DFT results

triclinic C16H12N4O22Rb2U (space group P-1); r2SCAN+U; volume 11.7 Å³/atom
tetragonal BaIr4Sn6 (space group I-42m); DFT (r2SCAN); volume 22.3 Å³/atom
tetragonal Nb2Ge (space group I4/mmm); DFT (r2SCAN); volume 17.2 Å³/atom
orthorhombic CoGa3 (space group Pnma); DFT (r2SCAN); volume 14.3 Å³/atom; vs measured: CoGa3 (P42/mnm): volume = 15.64 Å³/atom (diffraction)
monoclinic Ni2VSn (space group C2/m); DFT (r2SCAN); volume 13.6 Å³/atom; vs measured: Ni2VSn (Fm-3m): volume = 13.74 Å³/atom (diffraction)
trigonal Ca6IrPt (space group P-31c); DFT (r2SCAN); volume 34.0 Å³/atom
orthorhombic MgScMoO4 (space group Imma); r2SCAN+U; volume 12.0 Å³/atom
monoclinic Ca3Th2UN6 (space group C2/m); DFT (r2SCAN); volume 16.1 Å³/atom
MgMn3TiO8 (space group Cm); r2SCAN+U; volume 11.3 Å³/atom
monoclinic K8O3I2 (space group C2/m); r2SCAN+rVV10; volume 33.7 Å³/atom
monoclinic Gd2TiO5 (space group P21/c); DFT (r2SCAN); volume 14.4 Å³/atom
tetragonal MnPd3Zn12 (space group P4/mmm); DFT (r2SCAN); volume 13.9 Å³/atom